Q: What does GGA-PBE give for TlGaSSe (R3m)?
A: The shear modulus (Hill average) is 20.65 GPa, the Young's modulus (Hill average) is 53.95 GPa, the elastic constant C11 is 74.65 GPa, the elastic constant C12 is 40.25 GPa, the elastic constant C13 is 27.93 GPa and the elastic constant C33 is 76.44 GPa.

Task: estimate the GGA-PBEsol result for Sn$_{9}$C (Cm).
Answer: density 5.961 g/cm³, mean distance to the nearest neighbour 2.580 Å, lattice constant a 14.54 Å, lattice constant b 4.380 Å, lattice constant c 10.83 Å and β of the conventional cell 119.2 °

Task: estimate the WC result for cubic SrSnO3 (Pm-3m) (remark: doubtful).
Answer: hole mass (harmonic mean over directions) 1.008 m_e

Task: estimate the PET-OMat-S (machine-learned potential) result for NaCrSe$_{2}$ (R$\bar{3}$m) (+1.5% shear strain between [0001] and [1-100]).
Answer: energy relative to the unstrained cell 0.361 meV/atom and shear stress 0.365 GPa

Task: estimate the SCAN result for InB7N8 (Cmm2) (at 2 GPa).
Answer: computed band gap 2.7 eV

Task: estimate the GGA-PBE result for ordered In$_{0.5}$Ga$_{0.5}$AlS$_{3}$ (R3).
Answer: mean electron effective mass 0.13 electron masses

Task: estimate the LDA result for ScAlB2N4 (P1) (P1 order with 67% unlike pairs).
Answer: mean electron effective mass 0.96 electron masses

Q: What does PET-OMat-S (machine-learned potential) give for Sc$_{3}$Ta$_{3}$Cd$_{2}$ (P$\bar{4}$m2)?
A: The shear modulus (Hill average) is 36.46 GPa, the Young's modulus (Hill average) is 96.85 GPa, the elastic constant C11 is 123.5 GPa, the elastic constant C12 is 79.54 GPa, the elastic constant C13 is 79.28 GPa and the elastic constant C33 is 122.4 GPa.

Task: estimate the r²SCAN result for Pb2ZrTiO6 (Pmm2) (+1% biaxial strain in the (010) plane).
Answer: computed band gap 2.7 eV

Q: What does GGA-PBE give for A15 Ta3Si (Pm-3n)?
A: The formation energy is -0.3 eV per atom.
Measurements on Ta3Si (P42/n) find a formation enthalpy of -0.399 eV/atom (298 K).

Task: estimate the GGA-PBE result for Sn2Si4C5Ge (P3m1) (+1.5% biaxial strain in the (0001) plane).
Answer: lattice constant a 3.431 Å, lattice constant c 16.90 Å, density 4.649 g/cm³, mean distance to the nearest neighbour 1.994 Å, shortest distance from Si to its first shell of neighbours 1.889 Å and longest distance from Si to its first shell of neighbours 2.064 Å

Task: estimate the GGA-PBE result for tetragonal SrMoO$_{4}$.
Answer: lattice constant a 5.469 Å, lattice constant c 12.19 Å, density 4.508 g/cm³, mean distance to the nearest neighbour 1.925 Å, shortest distance from Mo to its first shell of neighbours 1.786 Å and longest distance from Mo to its first shell of neighbours 1.786 Å
Experiment gives it a = 5.4 Å (powder XRD) and a density of 4.662 g/cm³ (298 K).

Task: estimate the GGA-PBEsol result for GeHfCSn (R3m).
Answer: density of states within about 0.2 eV of the Fermi level 0.466 states/eV per atom

Q: What does r²SCAN give for ZnLaScO$_{4}$ (I4mm)?
A: The computed smallest direct gap is 1.774 eV.

Task: estimate the GGA-PBEsol result for orthorhombic tridymite (SiO2) (C2221).
Answer: lattice constant a 5.004 Å, lattice constant b 8.869 Å, lattice constant c 8.328 Å, density 2.160 g/cm³, mean distance to the nearest neighbour 1.615 Å and shortest distance from Si to its first shell of neighbours 1.610 Å
Measurements on it find a = 5.034, b = 8.755, c = 8.212 Å (diffraction, on the paper's own axes) and a density of 2.26 g/cm³ (α-tridymite).

Task: estimate the LDA result for PdPtGeSi (Pm).
Answer: density of states within about 0.4 eV of the Fermi level 0.266 states/eV per atom